| Compound | Symmetry | System | Theory | Remark | Result | measured |
|---|---|---|---|---|---|---|
| SnSi2C3 | Imm2 | (100) surface, 9.7 Å film | rSCAN | - | electron affinity 4.8 eV | - |
| CdI2-type HfSe2 | - | chlorine substitutional on selenium, 1 in 18 | PBE+D3(BJ) | doubtful | substitution energy -0.7 eV | - |
| HfZrSi2O8 | I-4 | - | PBE | - | volume 10 Å³/atom | - |
| TiNbN2 | I4_1/amd | (001) surface, 8.6 Å film | r2SCAN | - | mean distance to the nearest neighbour 2.115 Å; distance between the film's outermost nuclei 6.810 Å; shortest distance between two atoms 2.029 Å | - |
| InGaP6O18 | P1 | - | LDA | - | mean electron mass 0.65 m_e | - |
| LaSbTe | P4/nmm | (100) surface, 6.5 Å film | PBEsol | - | surface energy 1.0 J/m2 | - |
| HfZrGe2O8 | Cm | - | PBEsol | - | mean distance from Zr to its 6 nearest neighbours 2.097 Å; mean distance from Hf to its 6 nearest neighbours 2.083 Å | - |
| Ge2SSe | Pm | nanosheet, 2 layers | HSE06@PBE | doubtful | electron affinity 3.3 eV | - |
| Heusler LiAg2Sn | Fm-3m | (110) surface, 4.6 Å film | PET-OMAD-S (machine-learned potential) | - | surface energy 0.7 J/m2 | - |
| beta-Sn3N4 | - | (0001) surface, 6.9 Å film | LDA | - | ionization energy 5.5 eV | Sn3N4 (Fd-3m): ionisation energy = 5.9 eV (film) |
| NbWCr2N2 | P4/nmm | (100) surface, 7.5 Å film | MACE-MPA-0 (machine-learned potential) | - | surface energy 2.5 J/m2 | - |
| Cs2ZrI6 | Fm-3m | (111) surface, 6.7 Å film | SCAN | - | ionization energy 6.0 eV | - |
| InGa3N4 | P3m1 | neutral indium monovacancy, 32-atom cell | PBEsol | - | mean outward shift of the defect site's first shell of neighbours 0.056 Å; largest shift of a host atom 0.181 Å | - |
| Ru2Al3 | I4/mmm | - | PBE | doubtful: it includes the strain energy of another functional's geometry | energy of formation -0.7 eV/atom | - |
| Ba2SrTi3O9 | Amm2 | Cs substituting for Ba (site 1 of 2), 1 in 4 | PBEsol | doubtful | net spin moment of the cell 0.168 μB; largest spin moment on one atom 0.019 μB | - |
| B2 KCl | - | selenium substitutional on chlorine, 1 in 16 | LDA | - | net spin moment of the cell 1 μB | - |
| M'-YTaO4 | P2/c | - | PBE | - | volume 12 Å³/atom | volume = 12.22 Å³/atom (diffraction) |
| Mg2SnSiO6 | R3 | - | PBE | doubtful | hole mass (harmonic mean over directions) 2.352 m_e | - |
| GeSi9 | Cm | neutral silicon monovacancy (site 5 of 9), 30-atom cell, Si-rich | PBEsol | - | defect formation energy 3.4 eV | - |
| SiO2 | Cc | (010) surface, 8.7 Å film | HSE06@PBE | - | electron affinity 4.1 eV | SiO2 (amorphous): electron affinity = 0.9 eV (300 K, approximate) |
| LiGaCl4 | C2/m | sheet, 2 layers | r²SCAN+rVV10 | - | electron affinity 4.4 eV | - |
| Sn3Ge2SiN8 | Pm | carbon substitutional on nitrogen (site 8 of 8), 6.25% C | HSE06@PBE | doubtful | computed widest gap near the Fermi level 1.568 eV | - |
| WTe2 | Pmn2_1 | nanosheet, 1 layer | PBE+D3(BJ) | - | cleavage energy 0.6 J/m2 | - |
| beta-Li3PO4 | - | manganese substitutional on lithium (site 1 of 2), 16.7% Mn | LDA+U | - | net spin moment of the cell 4 μB | - |